## ordered PbTe0.5Se0.5 (space group #47)
r2SCAN+rVV10 results
calculated energy band gap: 0.56 eV
experiment: PbTe0.5Se0.5 (alloy, Fm-3m): band gap = 0.3 eV (300 K, optical gap)